formula & symmetry & method & result & experiment \\
\hline
RbTaO2(OH)2 & Pnma & DFT (r2SCAN) & magnetic moment 0.00 μB/atom & - \\
LiMg2Au & Fm-3m & DFT (PBEsol) & average volume per atom 17.3 Å^3/atom & - \\
Cd2SnSiP4 & I-4 & r2SCAN+rVV10 & theoretical Kane energy at the minimum direct band gap 3.86 eV; theoretical absorption onset relative to the band gap 0.11 eV & - \\
CaMgAg & P-62m & DFT (r2SCAN) & average volume per atom 24.9 Å^3/atom & - \\
WO3 & Fd-3m & DFT (r2SCAN) & average volume per atom 16.8 Å^3/atom & WO3 (P21/c): volume = 13.22 Å³/atom (diffraction) \\
LiGeAsTe3 & P3m1 & r2SCAN+rVV10 & frequency of the lowest-lying optic mode at the zone centre 15 cm^-1; ω_max(Γ) with LO–TO splitting 290 cm^-1 & - \\
ThRuGa & P-62m & DFT (r2SCAN) & magnetic moment 0.00 μB/atom & - \\
Bi2HgSe2Cl4 & Pnnm & DFT (PBEsol) & crystal density 6.29 g/cm3 & - \\
K2RhP2 & Cmcm & r2SCAN+rVV10 & crystal density 3.43 g/cm3; energy above the lowest-energy combination of other phases 265 meV per atom; cohesive energy of the solid 3.35 eV/atom; density of states at the Fermi level 0.43 per eV per atom & - \\
IrZn & P-6m2 & DFT (r2SCAN) & r2SCAN square-wire resistivity ρ (w = 8 nm, T = 300 K) 9.1 μΩ·cm & - \\
perovskite-type NdRh3B & - & PBEsol, Reuss's bound at 300 K & PBEsol Reuss bulk modulus KR at 300 K 186 GPa & - \\
LiCrS2 & P-3m1 & DFT (r2SCAN) & max. atomic moment 2.69 μB; Js 0.00 T & ordered moment = 2.26 μB (for Cr, powder neutron diffraction) \\